cubic gallium nitride / WC / theoretical minimum direct band gap 1.469 eV; vs measured: band gap 3.28 eV
AsIn$_{3}$P$_{2}$ [Imm2], +4.5% strain applied along the [100] axis / hybrid DFT (HSE06) / theoretical minimum direct band gap 0.583 eV
BrPTi [P3m1], -1% biaxial strain parallel to (0001) / GW (G0W0@PBE) / theoretical minimum direct band gap 1.805 eV
baddeleyite-type hafnium oxide / HSEsol / theoretical minimum direct band gap 5.554 eV; vs measured: smallest direct gap 5.61 eV (monoclinic, powder, 300 K, diffuse reflectance)
SnSe [Fm-3m], on the lattice of GeSe / RPBE (remark: doubtful: the gap is so narrow that the bands may be crossed or inverted) / theoretical minimum direct band gap 0.113 eV; vs measured: unstrained SnSe (orthorhombic (GeS-type, Pnma)): smallest direct gap 1.07 eV (single crystal, 20 K, photoreflectance)
Ga4N3Cl3, sheet, +2% uniaxial strain along a shortest lattice vector / PBE+D3(BJ) / theoretical minimum direct band gap 2.518 eV
GeSi [Imm2] / PBE0 / theoretical minimum direct band gap 1.750 eV
Ag$_{3}$AsSe$_{3}$ [R3c], under an applied pressure of 3 GPa / TPSS / theoretical minimum direct band gap 1.098 eV
Ba$_{3}$NbS$_{9}$SrTa [P3m1] / DFT (PBEsol) / theoretical minimum direct band gap 0.445 eV
Ba$_{2}$Cl$_{2}$N$_{2}$Si [C2/m], under an applied pressure of 2 GPa / r2SCAN+rVV10 / theoretical minimum direct band gap 3.542 eV
3R-silver indium oxide, -1.2% biaxial strain parallel to (10$\bar{1}$0) / DFT (LDA) / theoretical minimum direct band gap 1.098 eV; vs measured: unstrained AgInO2 (3-layer polytype, R-3m): smallest direct gap 3.0 eV (powder, diffuse reflectance)
zinc-blende ZnO, -4.5% biaxial strain parallel to (110) / DFT (PBEsol) / theoretical minimum direct band gap 0.570 eV; vs measured: unstrained ZnO (zinc blende, F-43m): band gap 3.27 eV
bismuth oxybromide (BiOBr) [Pnma] / HSEsol / theoretical minimum direct band gap 3.754 eV; vs measured: BiOBr (P4/nmm): smallest direct gap 3.0 eV (293 K, optical absorption)
GeSiO4 [Cmmm], -1.5% biaxial strain in the (001) plane / DFT (PBEsol) / theoretical minimum direct band gap 3.255 eV
Mg3ZnO4 [Pm-3m] / PBE+D3(BJ) / theoretical minimum direct band gap 3.445 eV
Si2N2O [Cmc21], -3% biaxial strain in the (010) plane, other dimensions held / hybrid DFT (HSE06) / theoretical minimum direct band gap 7.219 eV
Ba2LaNbO6 [C2/m], -2.4% biaxial strain in the (010) plane / HSE03 / theoretical minimum direct band gap 4.450 eV
InN$_{7}$Sc$_{6}$ [R$\bar{3}$m], +2.25% strain along [11$\bar{2}$0], no Poisson relaxation / DFT (LDA) / theoretical minimum direct band gap 1.089 eV
Mg2SO [P4/mmm], +0.5% biaxial strain in the (001) plane / HSE06@PBE / theoretical minimum direct band gap 4.588 eV
cubic perovskite AlLaO$_{3}$, +1% strain applied along the [110] axis / PBE0@PBE / theoretical minimum direct band gap 5.912 eV; vs measured: unstrained AlLaO3 (R-3c): band gap 5.6 eV (single crystal, optical measurement)
CSi$_{7}$ [I$\bar{4}$2m] / HSE06@PBE / theoretical minimum direct band gap 0.968 eV
GeHf$_{2}$O$_{8}$Zr [P2] / hybrid DFT (HSE06) / theoretical minimum direct band gap 5.568 eV
Cd$_{2}$Mg$_{5}$O$_{7}$ [C2/m], -3% biaxial strain in (001), no Poisson relaxation / hybrid DFT (HSE06) / theoretical minimum direct band gap 4.444 eV
B$_{2}$NP [R3m], +0.8% biaxial strain parallel to (11$\bar{2}$0) / DFT (LDA) (remark: doubtful: the gap is so narrow that the bands may be crossed or inverted) / theoretical minimum direct band gap 1.563 eV
Ga3NO3 [P63/m] / DFT (PBE) / theoretical minimum direct band gap 0.191 eV
AsB$_{3}$Ga$_{3}$N$_{5}$ [Cm], +1.6% strain applied along the [100] axis / DFT (PBE) / theoretical minimum direct band gap 0.315 eV
GaAl2BP4 [Cm] / HSE06@PBE / theoretical minimum direct band gap 1.439 eV
AsBiSeTe$_{2}$, 2D form / DFT (PBE) / theoretical minimum direct band gap 0.919 eV
Al$_{2}$LaO$_{6}$Sc [I$\bar{4}$2m] / DFT (PBE) / theoretical minimum direct band gap 3.070 eV
CaF$_{6}$InLi [P$\bar{3}$1c] / LDA (VWN) / theoretical minimum direct band gap 5.269 eV
N$_{8}$Si$_{6}$Sr [Imm2], -4.5% strain applied along the [001] axis / HSE06@PBE / theoretical minimum direct band gap 5.068 eV
yttrium scandate (YScO$_{3}$) [P3m1] / r2SCAN+rVV10 / theoretical minimum direct band gap 4.546 eV